First-principles data

When silver aluminium telluride (Cm) is calculated with GGA-PBEsol (remark: doubtful: it relaxed to a cell whose proportions differ from the given one's by over 8%), the cell volume per atom is 30.5 A^3/atom. In experiments on AgAlTe2 (I-42d), the volume is 29.31 Å³/atom (diffraction).

We ran r²SCAN on TaNb₃O₈F₄ (Pmm2) (remark: doubtful) and found that its average electron effective mass is 0.66 m0.

We ran r²SCAN on YRu₂Cd₃ (P6/mmm) (under 15 GPa pressure) and found that its cell parameter a is 5.254 Å, its length of lattice vector c is 4.503 Å, its D_calc is 9.691 g/cc, its average nearest-neighbour interatomic distance is 2.724 Å, its min. Y–1NN distance is 3.033 Å and its first-shell Y bond distance (max.) is 3.033 Å.

When MnAgTl₂Te₄ (I-42m) is calculated with PET-OMat-S (machine-learned potential), the modulus of rigidity (Hill average) is 8.58 GPa, the modulus of elasticity (Hill average) is 23.43 GPa, the elastic stiffness coefficient c11 is 38.31 GPa, the elastic stiffness coefficient c12 is 25.01 GPa, the elastic stiffness coefficient c13 is 25.79 GPa and the elastic stiffness coefficient c33 is 32.82 GPa.

When ScNbCN (P-6m2) is calculated with rVV10 (remark: doubtful: it includes the strain energy of another functional's geometry), the E_f is -1.12 eV/atom.

When CdHg2Zn2S5 (R3m) is calculated with vdW-DF2, the E_f is -0.52 eV/atom.

When D03 triiron silicide (NM calculation) is calculated with MS1, the cell volume per atom is 10.3 A^3/atom. In experiments on Fe3Si (Fm-3m), the volume is 11.24 Å³/atom (diffraction).

We ran r²SCAN on zirconium germanate (P-4m2) and found that its cell volume per atom is 10.7 A^3/atom. In experiments on ZrGeO4 (I41/a), the volume is 10.41 Å³/atom (diffraction).

When Mg₂FeTaN₄ (P2/m) is calculated with GGA-PBEsol (remark: not the ground state; doubtful), the largest local magnetic moment (spin contribution) is 0.939 μB.

We ran GGA-PBEsol on Cu₂HgSiSeS₂Te (Cm) ([001] axis strained by +3%, remaining dimensions unchanged) (remark: doubtful: the gap is so narrow that the bands may be inverted) and found that its average electron effective mass is 0.11 m0.

When Cs₂CrClBr₅ (I4mm) (antiferromagnetic order between adjacent (101) planes) is calculated with MGGAC, the theoretical band gap is 0.00 eV.

We ran PBEsol+DMFT on MoCo3 (I4/mmm) and found that its long-time d-shell moment in the paramagnet (maximum over sites) is 0.506 μB, its maximum instantaneous local moment of a d shell is 1.765 μB and its mass enhancement m*/m is 1.675.

When FeAu₂Ga (Fm-3m) is calculated with GGA-PBEsol (remark: not the ground state), the cell volume per atom is 15.3 A^3/atom.

We ran r²SCAN on Pb₄SnS₂Se₃ (R-3m) and found that its cell volume per atom is 27.9 A^3/atom.

When CrMo₂C₂ (R-3m) (in the VMo₂C₂ lattice) is calculated with HISS, the theoretical band gap is 0.00 eV.

When Hf3TiS4Se4 (P-3m1) (+1.5% biaxial strain in the (0001) plane, other dimensions held) is calculated with HSE06+D3(BJ), the theoretical band gap is 0.69 eV.

We ran r²SCAN on VNi₅Cu₂ (I4/mmm) (-1.2% (001) biaxial strain) and found that its cell volume per atom is 10.8 A^3/atom.

When Zr2CoRh (Cmmm) is calculated with r²SCAN, the D_calc is 8.546 g/cc, the average nearest-neighbour interatomic distance is 2.742 Å, the cell parameter a is 6.519 Å, the lattice parameter b is 13.13 Å, the length of lattice vector c is 3.126 Å and the average distance from the Co site to its 8 nearest neighbors is 2.762 Å.

We ran EV93 on AgBi₂S₃F (P2₁/m) (remark: doubtful) and found that its directionally averaged hole effective mass (harmonic mean) is 0.564 m0.

When aluminium titanate (Pnnm) (+3% (010) biaxial strain) is calculated with GGA-PBEsol (remark: doubtful: two programs disagree under PBEsol), the E_strain is 16.58 meV per atom.

When MnAg₇ (I4/mmm) is calculated with GGA-PBEsol, the net magnetization is 0.00 μB/atom.

We ran PET-OMAD-S (machine-learned potential) on SrCaCr₂O₈ (I-4m2) and found that its incompressibility is 68 GPa.

When InAl11O17 (P63/mmc) (-1% biaxial strain in the (10-10) plane) is calculated with r²SCAN (remark: without LO-TO splitting), the highest optical phonon frequency at Γ is 1089 cm⁻¹.

We ran r²SCAN on Ti4Mn2Rh4Au2Al3Ga (Fmm2) (+3% uniaxial strain along [010]) and found that its first-shell Al bond distance (max.) is 3.272 Å and its mean lateral strain ε_lat is -0.917 %.